{"compound": "Ag2Zn2TeO6", "space_group": "C2/m", "system": "at 8 GPa", "method": "PBEsol+U", "computed minimum vertical band gap [eV]": 0.942}
{"compound": "orthorhombic Al3 As3 In1 P1", "space_group": "Pmm2", "system": "-3% uniaxial strain along [010], other dimensions held", "method": "HSE06 hybrid DFT", "computed minimum vertical band gap [eV]": 1.831}
{"compound": "cubic Au1 In1 Zr1", "space_group": "F-43m", "method": "DFT (PBEsol)", "computed minimum vertical band gap [eV]": 0.520}
{"compound": "tetragonal Mg5 O6 Zn1", "space_group": "P4/mmm", "system": "+3% biaxial strain in the (001) plane", "method": "RS-DDH", "computed minimum vertical band gap [eV]": 6.258}
{"compound": "Ga2Sc2AlN5", "space_group": "R3m", "system": "at 6 GPa", "method": "HSE06 hybrid DFT", "computed minimum vertical band gap [eV]": 2.550}
{"compound": "GaBrI2", "space_group": "Cm", "method": "HSE06+D3", "computed minimum vertical band gap [eV]": 2.803}
{"compound": "trigonal Ge1 S2 Se6 Sn3", "space_group": "P3m1", "system": "+1.6% biaxial strain in the (0001) plane, other dimensions held", "method": "r²SCANh", "computed minimum vertical band gap [eV]": 1.178}
{"compound": "MgCd3Te4", "space_group": "Amm2", "method": "GLLB-SC", "computed minimum vertical band gap [eV]": 1.871}
{"compound": "monoclinic Ca1 Li2 S1 Si1 Te3", "space_group": "Cm", "method": "GW (G0W0 from r²SCAN)", "computed minimum vertical band gap [eV]": 2.338}
{"compound": "orthorhombic Au1 K1 O2", "space_group": "Cmcm", "system": "-0.75% biaxial strain in the (001) plane", "method": "optB88-vdW", "computed minimum vertical band gap [eV]": 1.753}
{"compound": "rhombohedral Al2 Ga1 In1 O6", "space_group": "R-3", "system": "+0.5% uniaxial strain along [0001]", "method": "HISS", "computed minimum vertical band gap [eV]": 6.285}
{"compound": "tetragonal Ba2 Ga1 O6 Ta1", "space_group": "P4/mmm", "method": "DFT (PBEsol)", "computed minimum vertical band gap [eV]": 1.643}
{"compound": "orthorhombic B1 Ga3 P3 Sb1", "space_group": "Amm2", "method": "HSE06 hybrid DFT", "computed minimum vertical band gap [eV]": 1.546}
{"compound": "NaCl-type MgSe", "experiment": "MgSe (zinc blende, F-43m): band gap = 4.05 eV (300 K)", "method": "GW (G0W0 from LDA)", "computed minimum vertical band gap [eV]": 3.548}
{"compound": "monoclinic S5 Sr6 Te1", "space_group": "C2/m", "method": "HSE06 hybrid DFT", "computed minimum vertical band gap [eV]": 3.438}
{"compound": "Rb2Au2Se3S", "space_group": "Amm2", "method": "DFT (PBEsol)", "computed minimum vertical band gap [eV]": 1.298}
{"compound": "tetragonal ordered Ge0.125Si0.875", "space_group": "P-4m2", "system": "+4.5% biaxial strain in the (001) plane, other dimensions held", "method": "HSE06 hybrid DFT", "computed minimum vertical band gap [eV]": 0.983}
{"compound": "CdTiO3", "space_group": "R3c", "system": "on the lattice of MgTiO3", "experiment": "unstrained CdTiO3 (Pnma): band gap = 2.8 eV (powder, diffuse reflectance)", "method": "HSE06 hybrid DFT", "computed minimum vertical band gap [eV]": 4.075}
{"compound": "monoclinic ordered AlP0.5As0.5", "space_group": "C2/m", "system": "on the lattice of Ga2PAs", "method": "TM", "computed minimum vertical band gap [eV]": 0.629}
{"compound": "trigonal Ba3 Nb2 O9 Sr1", "space_group": "P-3m1", "system": "+1% uniaxial strain along [11-20]", "method": "HSE06 hybrid DFT", "computed minimum vertical band gap [eV]": 4.468}
{"compound": "monoclinic At2 Br3 Cl3 Cs3 I1", "space_group": "Cm", "method": "M11", "computed minimum vertical band gap [eV]": 7.674}
{"compound": "monoclinic Ba1 Be1 O4 Si1", "space_group": "Cm", "method": "DD-PBE0", "computed minimum vertical band gap [eV]": 7.907}
{"compound": "orthorhombic Cs3 O2 S2 Ta1", "space_group": "Imm2", "system": "at 1.5 GPa", "method": "DSH", "computed minimum vertical band gap [eV]": 5.784}
{"compound": "tetragonal Mg1 S1 Se2 Zn2", "space_group": "I-4m2", "method": "N12-SX", "computed minimum vertical band gap [eV]": 3.217}